Formula	Symmetry	Method	Remark	Formation enthalpy [eV atom⁻¹]	experiment
tungstenite (WS2)	P63/mmc	LDA	doubtful: it includes the strain energy of another functional's geometry	-1.03	formation enthalpy -259.4 kJ/mol (thermochemical tables)
ScNbO4	I41/a	r2SCAN	-	-3.38	-
Co2Cu	I4/mmm	PET-OMat-S (machine-learned potential)	-	0.10	-
BiSc3Se2Te4	Pm	PBE	-	-1.05	-